According to PBE, TaFe2B4 (Immm) has a density of states within about 0.2 eV of the Fermi energy of 0.507 states/eV per atom, a spin polarization near the Fermi level of -56.70 % and a largest local spin magnetic moment μ_spin of 1.090 μB.

At the revPBE level, WC-type niobium mononitride shows a density of states within about 0.2 eV of the Fermi energy of 0.115 states/eV per atom.

According to WC, Ti4Sn2CN (#164) has a density of states within about 0.2 eV of the Fermi energy of 0.604 states/eV per atom.

According to PBEsol, FeCoMnNi (#47) has a density of states within about 0.2 eV of the Fermi energy of 1.402 states/eV per atom, an average Fermi velocity of 2.530 10⁵ m/s, a spin polarization near the Fermi level of 37.28 % and a largest local spin magnetic moment μ_spin of 1.635 μB.

According to r2SCAN, HfSi3C4 (#6) (under 3 GPa) has a density of states within about 0.2 eV of the Fermi energy of 0.206 states/eV per atom.

At the revPBE level, an atomically thin sheet of CoTe2 (cobalt ditelluride) shows a density of states within about 0.2 eV of the Fermi energy of 0.675 states/eV per atom.

At the r2SCAN level, Nb3Sn (niobium stannide) (#221) (-0.5% (111) biaxial strain) shows a density of states within about 0.2 eV of the Fermi energy of 0.942 states/eV per atom, an energy relative to the unstrained structure of 1.043 meV atom⁻¹ and an average in-plane normal stress (+ tensile, − compressive) of -1.516 GPa.

At the PBEsol level, rock-salt HfN (Fm-3m) (-1.2% biaxial strain in the (001) plane) shows a density of states within about 0.2 eV of the Fermi energy of 0.291 states/eV per atom, an average Fermi velocity of 11.15 10⁵ m/s, an energy relative to the unstrained structure of 7.768 meV atom⁻¹ and an average in-plane normal stress (+ tensile, − compressive) of -9.347 GPa.

At the revTPSS level, MnRhNiGe (F-43m) shows a density of states within about 0.2 eV of the Fermi energy of 0.772 states/eV per atom, an average Fermi velocity of 3.661 10⁵ m/s, a spin polarization near the Fermi level of -34.67 % and a largest local spin magnetic moment μ_spin of 3.498 μB.

According to PBEsol, fcc elemental iron (remark: not the ground state) has a density of states within about 0.2 eV of the Fermi energy of 1.604 states/eV per atom, an average Fermi velocity of 3.823 10⁵ m/s, a spin polarization near the Fermi level of -8.35 %, a Young's modulus (Voigt–Reuss–Hill average) of 465.2 GPa, an elastic stiffness c11 of 419.1 GPa and an elastic stiffness c44 of 265.2 GPa. Measurements on Fe (Fm-3m) find a Young's modulus of 120 GPa (austenite (fcc), 1185 K, dynamic technique), a C11 of 154 GPa (fcc, 1428 K) and a C44 of 77 GPa (γ (fcc), single crystal, 1428 K, adiabatic, approximate).

At the r2SCAN level, ScFeGe (#189) shows a density of states within about 0.2 eV of the Fermi energy of 0.513 states/eV per atom, a spin polarization near the Fermi level of -18.21 % and a largest local spin magnetic moment μ_spin of 2.875 μB. Experiment gives it an ordered moment of 0.53 μB (for Fe, at 4 K, by neutron diffraction, on a single crystal).

According to optB88-vdW, HfTa2Ge6 (#21) (-3% (100) biaxial strain) has a density of states within about 0.2 eV of the Fermi energy of 0.260 states/eV per atom.

According to PW91, AuS (P63mc) has a density of states within about 0.2 eV of the Fermi energy of 0.771 states/eV per atom and an average Fermi velocity of 4.263 10⁵ m/s.

At the PBEsol level, HfNi2 (Immm) (on the lattice of VNi2) shows a density of states within about 0.2 eV of the Fermi energy of 0.583 states/eV per atom and an average Fermi velocity of 4.587 10⁵ m/s.

According to r2SCAN+rVV10, ZnGeSe2 (P4mm) has a density of states within about 0.2 eV of the Fermi energy of 0.179 states/eV per atom and an average Fermi velocity of 5.573 10⁵ m/s.

At the r2SCAN level, V3CN2 (#155) shows a density of states within about 0.2 eV of the Fermi energy of 0.608 states/eV per atom.

According to LDA, AlBNP (#156) has a density of states within about 0.2 eV of the Fermi energy of 0.133 states/eV per atom.

According to PBEsol, WMoP2As2 (Cm) (+2% uniaxial strain along [001], other dimensions held) has a density of states within about 0.2 eV of the Fermi energy of 0.193 states/eV per atom, an energy relative to the unstrained structure of 5.258 meV atom⁻¹ and a uniaxial stress (tension positive) of 5.430 GPa.

At the PBE level, Pt3In3Sn2 (#25) (at the lattice parameters of Pt3Cd3Sn2) shows a density of states within about 0.2 eV of the Fermi energy of 0.465 states/eV per atom.

According to r2SCAN, Mo2Co (#225) has a density of states within about 0.2 eV of the Fermi energy of 1.225 states/eV per atom.

According to rSCAN, MoCSi (I4mm) (+2% biaxial strain in the (001) plane) has a density of states within about 0.2 eV of the Fermi energy of 0.677 states/eV per atom and an average Fermi velocity of 4.311 10⁵ m/s.

At the r2SCAN+rVV10 level, AgNiSn2 (P-3m1) shows a density of states within about 0.2 eV of the Fermi energy of 0.413 states/eV per atom and an average Fermi velocity of 7.993 10⁵ m/s.

At the LDA level, LaLuNi2O6 (Imm2) (no spin) shows a density of states within about 0.2 eV of the Fermi energy of 0.399 states/eV per atom.

According to r2SCAN+rVV10, Ca2SnPBr3 (#123) has a density of states within about 0.2 eV of the Fermi energy of 0.078 states/eV per atom.

According to r2SCAN, InBSb2 (#160) (under 1.5 GPa) has a density of states within about 0.2 eV of the Fermi energy of 0.168 states/eV per atom.

At the PBE level, Fe2PtPdNi2 (P2/m) (+2.25% shear strain between [001] and [010]) shows a density of states within about 0.2 eV of the Fermi energy of 0.866 states/eV per atom, a spin polarization near the Fermi level of -57.88 %, a largest local spin magnetic moment μ_spin of 2.901 μB, an energy relative to the unstrained structure of 1.275 meV atom⁻¹ and a τ of 1.400 GPa.

According to r2SCAN+rVV10, ZrPtSe4 (#10) (under 8 GPa) (remark: doubtful) has a density of states within about 0.2 eV of the Fermi energy of 0.078 states/eV per atom.

According to LDA, Ga2AlN2As (P3m1) (+3.6% uniaxial strain along [11-20]) has a density of states within about 0.2 eV of the Fermi energy of 0.146 states/eV per atom.

At the r2SCAN level, NiSn4 (#68) (remark: doubtful) shows a density of states within about 0.2 eV of the Fermi energy of 0.359 states/eV per atom.

At the PBE level, CrMn3Ge4 (#146) (-2.4% uniaxial strain parallel to [0001]) shows a density of states within about 0.2 eV of the Fermi energy of 0.710 states/eV per atom, a spin polarization near the Fermi level of 19.48 %, a largest local spin magnetic moment μ_spin of 2.027 μB, an energy relative to the unstrained structure of 3.362 meV atom⁻¹ and a uniaxial stress (tension positive) of -3.074 GPa.

At the r2SCAN level, YPd3Ge (#99) (+3% (001) biaxial strain) shows a density of states within about 0.2 eV of the Fermi energy of 0.541 states/eV per atom, an energy relative to the unstrained structure of 10.33 meV atom⁻¹ and an average in-plane normal stress (+ tensile, − compressive) of 2.826 GPa.

At the MS2 level, TiTaAl2 (#65) shows a density of states within about 0.2 eV of the Fermi energy of 0.576 states/eV per atom and an average Fermi velocity of 4.685 10⁵ m/s.